Computed values

wurtzite GaAs (P63mc) | RPBE | lowest zone-center optical phonon frequency (negative if imaginary) 58.34 cm-1
tetragonal Ruddlesden-Popper Hf2O7Sr3, -1% uniaxial deformation along [110] | PBEsol | average volume per atom 14 Å³/atom
BiNaS2 (I41/amd), biaxially strained by +3% in the (001) plane, cell otherwise fixed | r²SCAN | directionally averaged hole effective mass (harmonic mean) 0.212 m₀ | total energy per atom referenced to zero strain 19.96 meV atom⁻¹ | average in-plane normal stress (+ tensile, − compressive) 4.319 GPa
InAlPSb (R3m), +1% biaxial strain in the (0001) plane | r²SCAN+D3(BJ) | total energy per atom referenced to zero strain 2.185 meV atom⁻¹ | average in-plane normal stress (+ tensile, − compressive) 1.316 GPa
CHgOSn (R3m) | r²SCAN+D3(BJ) (remark: doubtful: it includes the strain energy of another functional's geometry) | formation energy from the elements 0.0 eV per atom
keatite (O2Si) | PBEsol | unit-cell edge length a 7.529 Å | cell parameter along the c axis 9.130 Å | density 2.313 g/cm^3 | average nearest-neighbor distance ⟨d_NN⟩ 1.615 Å | minimum distance from Si to any other atom 1.612 Å; vs measured: a = 7.456, c = 8.604 Å (keatite, tetragonal); O2Si (amorphous, silica glass): density = 2.21 g/cm³
Cs4F12Mn3Ni (R-3m) | PBE+U | unit-cell edge length a 6.342 Å | cell parameter along the c axis 30.74 Å
MnNb8Os6 (Cmm2) | PBE | average volume per atom 16 Å³/atom
rhombohedral Sb2Se3 (R-3m) | LDA | Hill shear modulus 32.36 GPa | polycrystalline Young's modulus (Hill) 81.34 GPa | elastic stiffness coefficient c11 105.7 GPa | elastic stiffness coefficient c12 30.19 GPa | elastic stiffness coefficient c13 40.17 GPa | elastic stiffness coefficient c33 73.19 GPa
BeCdP4Si2 (I-4) | PET-OMat-S (machine-learned potential) | bulk modulus B 82 GPa
CsAg3O2 (P-3m1), +0.8% biaxial strain in the (0001) plane | PBE | unit-cell edge length a 5.847 Å | cell parameter along the c axis 5.662 Å | density 4.838 g/cm^3 | average nearest-neighbor distance ⟨d_NN⟩ 2.363 Å | shortest Cs–neighbor distance in the first coordination shell 3.737 Å | longest Cs–X distance (X = first-shell neighbor) 4.070 Å
SnGe4SeTe4 (Cm), -1% biaxial strain in the (010) plane | r²SCAN | CBM effective mass 0.25 m₀
BiLi2NbO6 (R-3) | SevenNet-l3i5 (machine-learned potential) | average volume per atom 12 Å³/atom
zincblende CdS (F-43m), at 1 GPa | PBEsol | average volume per atom 24 Å³/atom; vs measured: CdS (F-43m) at ambient pressure: volume = 24.81 Å³/atom (diffraction)
BSc3Sn (Pm-3m), +1% uniaxial deformation along [111] | PET-OMat-S (machine-learned potential) | lowest zone-center optical phonon frequency (negative if imaginary) 123.6 cm-1
AlC6Ta8Ti (P-6m2) | PET-OMat-S (machine-learned potential) | formation energy from the elements -0.6 eV per atom